First-principles data

With DFT (PBE), we obtain for CuAlSiSe₄ (space group I4̄) a lattice constant a of 5.519 Å, a lattice constant c of 10.71 Å, a density of 4.425 g/cm³ and a mean distance to the nearest neighbour of 2.357 Å. As measured, CuAlSiSe4 (tetragonal) has a density of 4.23 g/cm³.
With DFT (PBEsol), we obtain for Cs₃ZnCl₅ (space group I4/mcm) (+3% uniaxial deformation along [110]) a lattice constant a of 9.271 Å, a lattice constant c of 14.15 Å, a density of 3.505 g/cm³, a mean distance to the nearest neighbour of 2.778 Å, a shortest distance from Zn to its first shell of neighbours of 2.253 Å and a longest distance from Zn to its first shell of neighbours of 2.257 Å. In experiments on unstrained Cs3ZnCl5 (I4/mcm), a = 9.242, c = 14.493 Å (292 K, diffraction).
Calculations on Ta₂S₅ (space group C2/m) (at a pressure of 0.5 GPa) with DFT (PBEsol) yield a lattice constant a of 15.07 Å, a lattice constant b of 4.663 Å, a lattice constant c of 4.929 Å, a density of 5.009 g/cm³, a mean distance to the nearest neighbour of 2.277 Å and a shortest distance from Ta to its first shell of neighbours of 2.182 Å.
Calculations on Sr₂Cu₂CoO₅ (space group C2) with PBE+U yield a lattice constant a of 19.10 Å, a lattice constant b of 3.473 Å, a lattice constant c of 3.976 Å and a β of the conventional cell of 101.6 °.
Calculations on Ti₃Pd₄NiSi₈ (space group Pm) (-0.5% uniaxial deformation along [100]) with DFT (PBE) yield a lattice constant a of 4.902 Å, a lattice constant b of 3.587 Å, a lattice constant c of 13.45 Å, a density of 6.043 g/cm³, a mean distance to the nearest neighbour of 2.436 Å and a shortest distance from Si to its first shell of neighbours of 2.349 Å.
With DFT (PBEsol), we obtain for Ba₂ZrPbO₆ (space group I4/m) (+1.6% biaxial strain parallel to (001)) a lattice constant a of 6.038 Å, a lattice constant c of 8.410 Å, a density of 7.246 g/cm³, a mean distance to the nearest neighbour of 2.236 Å, a shortest distance from O to its first shell of neighbours of 2.064 Å and a longest distance from O to its first shell of neighbours of 2.201 Å.
With DFT (PBE), we obtain for CaLaTi₂O₆ (space group Fm3̄m) (at a pressure of 1.5 GPa) a lattice constant a of 7.829 Å, a density of 5.131 g/cm³, a mean distance to the nearest neighbour of 2.119 Å, a shortest distance from O to its first shell of neighbours of 1.957 Å, a longest distance from O to its first shell of neighbours of 1.957 Å and a change in volume of -0.815 %.
With DFT (LDA), we obtain for CoAuAl₃ (space group P3m1) a lattice constant a of 4.092 Å, a lattice constant c of 5.076 Å, a density of 7.600 g/cm³, a mean distance to the nearest neighbour of 2.446 Å, a shortest distance from Au to its first shell of neighbours of 2.515 Å and a longest distance from Au to its first shell of neighbours of 2.846 Å.